CuTi [Pnma, no. 62]
functional: PET-OMAD-S (machine-learned potential)
remark: without LO-TO splitting
highest-frequency Γ mode without LO–TO splitting: 291 cm^-1

B1 zirconium nitride, under biaxial strain of -2% in the (001) plane
functional: r²SCAN
remark: without LO-TO splitting
highest-frequency Γ mode without LO–TO splitting: 543 cm^-1

GaLi2Rh [F-43m, no. 216]
functional: PET-OMAD-S (machine-learned potential)
remark: without LO-TO splitting
highest-frequency Γ mode without LO–TO splitting: 431 cm^-1

Al2CuIr [P4/mmm, no. 123]
functional: r²SCAN
remark: without LO-TO splitting
highest-frequency Γ mode without LO–TO splitting: 402 cm^-1

AlTa [P4/mmm, no. 123]
functional: GGA-PBEsol
remark: without LO-TO splitting
highest-frequency Γ mode without LO–TO splitting: 302 cm^-1

MoSiTi [P3m1, no. 156]
functional: PET-OMat-S (machine-learned potential)
remark: without LO-TO splitting
highest-frequency Γ mode without LO–TO splitting: 401 cm^-1

aluminum antimonide [F-43m, no. 216]
functional: GGA-PBEsol
remark: without LO-TO splitting
highest-frequency Γ mode without LO–TO splitting: 312 cm^-1
experimental value: highest zone-centre phonon 319 cm⁻¹ (infrared reststrahlen reflectivity)

full-Heusler AlRu2Ti
functional: PET-OMAD-S (machine-learned potential)
remark: without LO-TO splitting
highest-frequency Γ mode without LO–TO splitting: 329 cm^-1

Hf2TiC3 [P-3m1]
functional: PET-MAD-S 1.6 (machine-learned potential)
remark: without LO-TO splitting
highest-frequency Γ mode without LO–TO splitting: 680 cm^-1

niobium iron antimonide half-Heusler
functional: GGA-PBEsol
remark: without LO-TO splitting
highest-frequency Γ mode without LO–TO splitting: 271 cm^-1

ZnO [F-43m]
functional: Tersoff (force field)
remark: without LO-TO splitting
highest-frequency Γ mode without LO–TO splitting: 661 cm^-1
experimental value: ZnO (P63mc): highest zone-centre phonon 551.7 cm⁻¹ (single crystal, 10 K, inelastic neutron scattering)

AlCu [P4/nmm]
functional: GGA-PBEsol
remark: without LO-TO splitting
highest-frequency Γ mode without LO–TO splitting: 359 cm^-1

AuInPdSb [P3m1, no. 156]
functional: GGA-PBEsol
remark: without LO-TO splitting
highest-frequency Γ mode without LO–TO splitting: 185 cm^-1

AuAgIn [F-43m]
functional: PET-OMat-S (machine-learned potential)
remark: without LO-TO splitting
highest-frequency Γ mode without LO–TO splitting: 123 cm^-1

rock-salt lead selenide [Fm-3m, no. 225]
functional: GGA-PBE
remark: without LO-TO splitting
highest-frequency Γ mode without LO–TO splitting: 31 cm^-1
experimental value: zone-centre TO phonon 44 cm⁻¹ (NaCl type, 77 K)

rock-salt strontium oxide
functional: GGA-PBEsol
remark: without LO-TO splitting
highest-frequency Γ mode without LO–TO splitting: 206 cm^-1
experimental value: highest zone-centre phonon 227 cm⁻¹ (infrared dielectric response)

BaHgO2 [R-3m, no. 166]
functional: GGA-PBEsol
remark: without LO-TO splitting
highest-frequency Γ mode without LO–TO splitting: 638 cm^-1

HfWC [P3m1]
functional: GGA-PBEsol
remark: without LO-TO splitting
highest-frequency Γ mode without LO–TO splitting: 654 cm^-1

KZnSb [P-6m2], +1.5% biaxial strain in the (0001) plane
functional: GGA-PBEsol
remark: without LO-TO splitting
highest-frequency Γ mode without LO–TO splitting: 196 cm^-1

hcp rhenium [P6_3/mmc, no. 194], under biaxial strain of +3% in the (10-10) plane
functional: PET-MAD-S 1.6 (machine-learned potential)
remark: without LO-TO splitting
highest-frequency Γ mode without LO–TO splitting: 123 cm^-1

zinc-blende AlP [F-43m], -1.5% biaxial strain in the (001) plane
functional: GGA-PBEsol
remark: without LO-TO splitting
highest-frequency Γ mode without LO–TO splitting: 447 cm^-1
experimental value: unstrained AlP (F-43m): zone-centre TO phonon 54.6 meV (300 K)

CHfMo [P3m1, no. 156]
functional: GGA-PBEsol
remark: without LO-TO splitting
highest-frequency Γ mode without LO–TO splitting: 632 cm^-1

Au3Cd [Pm-3m, no. 221]
functional: GGA-PBEsol
remark: without LO-TO splitting
highest-frequency Γ mode without LO–TO splitting: 148 cm^-1

Mg3S2Se [I-4m2, no. 119]
functional: GGA-PBEsol
remark: without LO-TO splitting
highest-frequency Γ mode without LO–TO splitting: 367 cm^-1

CHfNNb [P4/mmm, no. 123]
functional: r²SCAN
remark: without LO-TO splitting
highest-frequency Γ mode without LO–TO splitting: 576 cm^-1

ordered Zn0.5Cd0.5Te [P-4m2, no. 115]
functional: GGA-PBEsol
remark: without LO-TO splitting
highest-frequency Γ mode without LO–TO splitting: 173 cm^-1

fluorite CdF2 [Fm-3m]
functional: GGA-PBEsol
remark: without LO-TO splitting
highest-frequency Γ mode without LO–TO splitting: 301 cm^-1
experimental value: highest zone-centre phonon 315 cm⁻¹ (300 K, Raman scattering)

scandium tantalate [I-4m2, no. 119]
functional: GGA-PBEsol
remark: without LO-TO splitting
highest-frequency Γ mode without LO–TO splitting: 676 cm^-1

In2AlP2As [I-4m2]
functional: GFN1-xTB (tight binding)
remark: without LO-TO splitting
highest-frequency Γ mode without LO–TO splitting: 364 cm^-1

L12 PdCu3 [Pm-3m], +1.6% biaxial strain in the (001) plane, other dimensions held
functional: CHGNet 0.3.0 (machine-learned potential)
remark: without LO-TO splitting
highest-frequency Γ mode without LO–TO splitting: 184 cm^-1

PtRuSi2Zr [I-4m2, no. 119]
functional: GGA-PBEsol
remark: without LO-TO splitting
highest-frequency Γ mode without LO–TO splitting: 551 cm^-1

InMgBi [P4/nmm]
functional: GGA-PBEsol
remark: without LO-TO splitting
highest-frequency Γ mode without LO–TO splitting: 206 cm^-1